Q: What does DFT (PBEsol) give for tetragonal Ga₂CuAgSe₄ in I-4?
A: The volume per atom is 22.9 Å³/atom.

In the lab, unstrained AlNi (Pm-3m) shows a volume of 11.96 Å³/atom (diffraction).
Q: What does MEAM (force field) give for rhombohedral AlNi in R-3m (uniaxial [1-100] strain of -1.6%)?
A: The volume per atom is 12.8 Å³/atom.

Task: estimate the DFT (PBE) result for hexagonal AlZr₆SiC₄ in P-6m2.
Answer: volume per atom 15.6 Å³/atom

Task: estimate the DFT (PBEsol) result for In2YAl3N6 in Cm.
Answer: volume per atom 13.1 Å³/atom